Computed values

## rock-salt PuP, Te<sub>P</sub> defect, substituted fraction x = 1/16
LDA results
substitution energy: 0.68 eV

## stannite Cu<sub>2</sub>ZnSiTe<sub>4</sub>, Cr<sub>Zn</sub> defect, substituted fraction x = 1/4
PBE0-1/3 results
net spin moment of the cell: 4 μB
largest spin moment on one atom: 4.038 μB

## SnAu<sub>2</sub>F<sub>8</sub> (P-1)
r2SCAN+D3(BJ) results
remark: doubtful
hole mass (harmonic mean over directions): 5.775 m_e

## In<sub>3</sub>SbTe<sub>2</sub> (Immm), (100) surface, 6.5 Å thick film
PBEsol results
density of states within about 0.2 eV of the Fermi level: 0.525 states/eV per atom

## Ti3Se2 (I4/mmm)
r2SCAN+D3(BJ) results
volume: 18.3 Å³/atom

## stishovite (SiO2) (P42/mnm), (100) surface, 10.5 Å film
LDA results
electron affinity: 4.18 eV
measured: SiO2 (phase not stated): electron affinity 0.9 eV

## Pd<sub>8</sub>In, (110)-oriented film, thickness ≈ 12 Å, indexed as {100} in the underlying cubic cell, Pt substituted for the outermost Pd
r²SCAN results
remark: doubtful
density of states within about 0.2 eV of the Fermi level: 1.237 states/eV per atom

## K<sub>3</sub>TiTa<sub>2</sub>O<sub>9</sub> (P-3m1), neutral V<sub>O</sub> defect (next to 1 Ta and 1 Ti), 30-atom cell, chemical potentials of the pure elements
HSE06 results
remark: doubtful: it includes the strain energy of another functional's geometry
formation energy: -1.80 eV

## Nb<sub>4</sub>B<sub>2</sub>SnS (P-6m2), (11-20) surface, 8.2 Å thick film
PET-MAD-S 1.6 (machine-learned potential) results
surface energy: 2.54 J/m2

## InAu<sub>5</sub>Sb<sub>2</sub> (P2<sub>1</sub>/m)
HSE06 results
calculated band gap: 0.00 eV

## Ga<sub>6</sub>NP<sub>2</sub>As<sub>3</sub> (Pm), Zn<sub>Ga</sub> defect (site 6 of 6), substituted fraction x = 1/12
HSE06 results
calculated gap between filled and empty levels: 0.000 eV

## SrO<sub>2</sub> (Immm), (001) surface, 9.7 Å thick film
HSE06 results
calculated band gap: 3.65 eV

## Ta<sub>2</sub>AgAl<sub>3</sub> (P6<sub>3</sub>/mmc), (10-10) surface, 4.5 Å thick film
r²SCAN results
surface energy: 2.23 J/m2

## KHgSe, (001)-oriented film, about 7 Å thick, orientation given in the ordered crystal's axes, with cesium in place of the outermost potassium
optB88-vdW results
electron affinity: 1.08 eV

## ordered In<sub>0.2</sub>Ga<sub>0.6</sub>Al<sub>0.2</sub>Sb (Cm)
optB88-vdW results
calculated gap between filled and empty levels: 0.000 eV

## TiCoPtAl (I-4m2), Nb substituting for Ti, 1 in 8
MGGAC results
density of states within about 0.4 eV of the Fermi level: 0.571 states/eV per atom

## YCuSi (P-6m2)
PET-OMat-S (machine-learned potential) results
volume: 18.9 Å³/atom
measured: YCuSi (P63/mmc): volume 18.49 Å³/atom (diffraction)

## Sc<sub>5</sub>RhAg<sub>4</sub> (P4/mmm), (101) surface, 6.5 Å thick film
PBEsol results
work function: 3.44 eV

## Ir<sub>2</sub>Rh (Immm), (001) surface, 12.1 Å thick film
HSE06 results
density of states within about 0.2 eV of the Fermi level: 0.863 states/eV per atom

## Tl<sub>5</sub>Te<sub>2</sub>Br (I4/mcm), neutral V<sub>Tl</sub> defect (12-fold site), supercell of 32 atoms
HSE06 results
calculated widest gap near the Fermi level: 0.763 eV
calculated gap between filled and empty levels: 0.000 eV

## CoSn<sub>2</sub> (I4/mcm), (101) surface, 10.2 Å thick film
MACE-MPA-0 (machine-learned potential) results
surface energy: 0.78 J/m2

## H<sub>3</sub>CdSI<sub>3</sub> (P1)
PET-OMAD-S+D3(BJ) (machine-learned potential) results
formation energy: -0.48 eV/atom

## Nb<sub>2</sub>WMo<sub>6</sub> (C2/m), (100) surface, 12.1 Å thick film
PBEsol results
surface energy: 3.35 J/m2

## Mn (I-43m), Cu<sub>Mn</sub> defect (site 1 of 4), substituted fraction x = 1/29
PBEsol+DMFT results
largest lasting moment of a d shell in the paramagnet: 1.830 μB
largest instantaneous moment of a d shell: 2.634 μB

## MgVO<sub>3</sub> (Cmcm)
r2SCAN+rVV10 results
remark: doubtful: it includes the strain energy of another functional's geometry
formation energy: -2.84 eV/atom

## Li<sub>2</sub>SiSe<sub>2</sub>S (Cmc2<sub>1</sub>)
r²SCAN results
volume: 21.9 Å³/atom

## PdAuAl4 (P4/mmm)
MACE-MPA-0 (machine-learned potential) results
shear modulus (Hill average): 41.02 GPa
Young's modulus (Hill average): 109.2 GPa
elastic constant C11: 163.2 GPa
elastic constant C12: 70.62 GPa
elastic constant C13: 87.65 GPa
elastic constant C33: 150.5 GPa

## Ti2HfSnS8 (P-1)
r2SCAN+D3(BJ) results
mean distance from Hf to its 6 nearest neighbours: 2.523 Å

## Nb<sub>5</sub>Fe<sub>4</sub>Si<sub>4</sub> (I4/m), neutral Fe<sub>Nb</sub> defect (12-fold site), supercell of 26 atoms
r²SCAN results
density of states within about 0.4 eV of the Fermi level: 0.581 states/eV per atom
spin polarisation near the Fermi level: -8.43 %
net spin moment of the cell: 21.87 μB
largest spin moment on one atom: 2.596 μB

## A15 Nb<sub>3</sub>Au
OFR2 results
density of states within about 0.4 eV of the Fermi level: 1.182 states/eV per atom

## VP4 (C2/c), (001) surface, 8.1 Å film
LDA results
work function: 5.31 eV

## WTiO<sub>4</sub> (P2<sub>1</sub>)
HSE06 results
remark: doubtful: it includes the strain energy of another functional's geometry
formation energy: -2.36 eV/atom